Computed values

PBEsol predicts that Nb2MoO8 (space group P1, triclinic) ((001) in-plane biaxial strain of +2.4%) has a calculated direct band gap of 2.588 eV. PBE0+SOC gives NbIrSi (space group F-43m) a calculated direct band gap of 2.288 eV, a polycrystalline shear modulus in the Voigt-Reuss-Hill approximation of 100.5 GPa, a Young's modulus (Voigt–Reuss–Hill average) of 262.7 GPa, a single-crystal elastic constant C11 of 331.3 GPa, a single-crystal elastic constant C12 of 175.3 GPa and a single-crystal elastic constant C44 of 119.0 GPa. PBEsol gives Sn3Si2Ge (space group Imm2) a calculated direct band gap of 0.216 eV. sX-LDA gives 1T-hafnium diselenide a calculated direct band gap of 1.779 eV. When it is measured, the smallest direct gap is 2.02 eV (1T, reflectivity). HSE06@PBE gives NaNbN2 (space group R-3m, rhombohedral) a calculated direct band gap of 2.637 eV. HSE06 gives Lu3TaO7 (space group C2221, orthorhombic) (in the unit cell of La3TaO7) a calculated direct band gap of 5.022 eV. HSE06 predicts that CsGeBr3 (space group Pnma) has a calculated direct band gap of 3.569 eV. r2SCAN gives Ti2N2O (space group I4/mmm, tetragonal) a calculated direct band gap of 1.402 eV. r2SCAN+D4 predicts that CdSiPBi (space group I212121, orthorhombic) (+1.2% uniaxial deformation along [010]) (remark: doubtful: the gap is so narrow that the bands may be crossed or inverted) has a calculated direct band gap of 0.025 eV. evGW@r2SCAN gives KBaAs (space group P63/mmc, hexagonal) a calculated direct band gap of 1.576 eV. HSE06 gives Be4TeO7 (space group F-43m, cubic) a calculated direct band gap of 3.513 eV. HSE06 gives AlGaN2 (space group Pmn21, orthorhombic) a calculated direct band gap of 4.268 eV. DD-r2SCANH predicts that Sr2RuH6 (space group Fm-3m, cubic) ((001) in-plane biaxial strain of +1%) has a calculated direct band gap of 4.681 eV. HSE06 predicts that delafossite copper indium oxide (space group R-3m, rhombohedral) (+1% strain along [0001], no Poisson relaxation) has a calculated direct band gap of 2.530 eV. TPSS predicts that Li6NI3 (space group P-3m1, trigonal) has a calculated direct band gap of 2.190 eV. HSE06 gives Hf2PtNiGe2 (space group P-4m2, tetragonal) a calculated direct band gap of 0.916 eV.